- Pd3Al (space group I4/mcm), Sn substituting for Al, 1 in 8: r²SCAN length of lattice vector a 5.397 Å, lattice parameter c 8.108 Å, avg. dopant–NN distance (8 neighbors) 2.685 Å, per-atom volume change ΔV/V<sub>0</sub> 1.425 %
- Ti<sub>4</sub>RuAlN<sub>2</sub> (space group P-6m2), Ir<sub>Ru</sub> defect, substituted fraction x = 1/4: r²SCAN length of lattice vector a 2.955 Å, lattice parameter c 13.34 Å, avg. dopant–NN distance (12 neighbors) 2.815 Å, per-atom volume change ΔV/V<sub>0</sub> 0.111 %
- SnGeTe<sub>3</sub>, Al<sub>Ge</sub> defect in a sheet, substituted fraction x = 1/6: r²SCAN length of lattice vector a 7.181 Å, thickness between the outermost atoms 3.980 Å, avg. dopant–NN distance (4 neighbors) 2.557 Å, change in the in-plane area per atom -0.041 %
- Cr4GeC2As (space group P-6m2): GGA-PBEsol length of lattice vector a 2.934 Å, lattice parameter c 11.66 Å, ρ 7.248 g/cm3, average distance from each atom to its closest neighbor 2.115 Å, shortest nearest-neighbor distance 1.965 Å
- Fe<sub>5</sub>Co<sub>3</sub>B<sub>8</sub> (space group Cm), Pd<sub>Co</sub> defect (site 1 of 2), substituted fraction x = 1/6: r²SCAN (remark: doubtful) length of lattice vector a 10.94 Å, unit cell dimension b 5.908 Å, lattice parameter c 4.015 Å, avg. dopant–NN distance (7 neighbors) 2.249 Å, per-atom volume change ΔV/V<sub>0</sub> 3.103 %
- La<sub>2</sub>Ni<sub>3</sub>ZnSi<sub>4</sub> (space group P-4m2): r²SCAN length of lattice vector a 4.106 Å, lattice parameter c 9.810 Å
- Hf2MoPd (space group P4/mmm), Pb substituting for Mo, 1 in 8: r²SCAN length of lattice vector a 3.344 Å, lattice parameter c 6.559 Å, avg. dopant–NN distance (8 neighbors) 2.971 Å, per-atom volume change ΔV/V<sub>0</sub> 1.510 %
- nickel disilicide (NiSi<sub>2</sub>) (space group Fm-3m): r²SCAN length of lattice vector a 5.380 Å; vs measured: a = 5.406 Å (cubic Fm-3m, diffraction)